Computed values

cubic CsHgCl3
functional: HSE06
calculated energy band gap: 0.50 eV

CaNi2Si3 (space group No. 139)
functional: r²SCAN
density: 4.37 g cm⁻³
cohesive energy E_c: 4.74 eV/atom
density of states at the Fermi level: 0.43 per eV per atom

HgPtSe2 (space group No. 12)
functional: r2SCAN+rVV10
density: 9.69 g cm⁻³
cohesive energy E_c: 3.36 eV/atom

NiNb3S6 (space group No. 182)
functional: GGA-PBE
volume: 17.4 Å^3/atom
measured: volume = 17.12 Å³/atom (diffraction)

GeNF (space group Iba2), element: N
functional: PET-MAD, harmonic (on a structure that the potential relaxed and DFT didn't)
minimum optical mode frequency at Γ from a machine-learning force field (MLFF, imaginary modes negative): 39 1/cm
MLIP highest zone-center phonon frequency without the non-analytical correction: 899 1/cm
phonon ω_min over cell-doubling q (ML potential, < 0 if imaginary): 21 1/cm
largest imaginary phonon frequency from a machine-learning potential (given as negative, 0 if none): 0 1/cm
highest phonon frequency from a machine-learned interatomic potential: 938 1/cm
MLIP-predicted mean phonon wavenumber: 406 1/cm

KNaAl2H8 (space group R-3)
functional: G₀W₀@r2SCAN
minimum vertical band gap from one-shot GW with spin-orbit coupling: 8.30 eV
calculated ΔE_g (direct minus fundamental, SOC-corrected G0W0): 0.16 eV

SiOS (space group No. 36)
functional: r2SCAN+D4
volume: 18.3 Å^3/atom

Ce2Mg14Hg3 (space group R-3m)
functional: GGA-PBE
magnetic moment: 0.00 μB per atom

NaIrIn4 (space group No. 69)
functional: r²SCAN
E_f: -0.19 eV/atom

MgNiO2(OH)2 (space group No. 6), treated as non-magnetic
functional: r²SCAN
calculated minimum direct band gap: 1.21 eV

cubic antiperovskite Mn3SbN
functional: GGA-PBE
density: 7.76 g cm⁻³
decomposition energy ΔE_d (compound minus competing phases): 60 meV atom⁻¹
cohesive energy E_c: 4.05 eV/atom
density of states at the Fermi level: 0.50 per eV per atom

CaNi2Pb (space group No. 99), u: 7.5, j: 0.0, double counting: fixed, kelvin: 600
functional: PBEsol+DMFT at 600 K with U = 7.5 eV, J = 0 eV and a fixed double counting, paramagnetic
paramagnetic DMFT band gap: 0.0 eV
effective mass enhancement from dynamical mean-field theory: 1.9
γ per formula unit (DMFT): 27.1 mJ/(mol K²)
maximum persistent local magnetic moment along one axis in the paramagnetic state (DMFT): 0.3 μB
largest single-axis instantaneous local moment from dynamical mean-field theory: 0.99 μB

RaZn2As2 (space group I4/mmm)
functional: r²SCAN
volume: 24.0 Å^3/atom

YCu2As2 (space group No. 62)
functional: r²SCAN
magnetic moment: 0.00 μB per atom

Cs3CuC4 (space group No. 166)
functional: r²SCAN
ε_∞ (r2SCAN): 3.01

hexagonal Y2O2S (space group No. 164)
functional: r2SCAN+rVV10
E_f: -3.57 eV/atom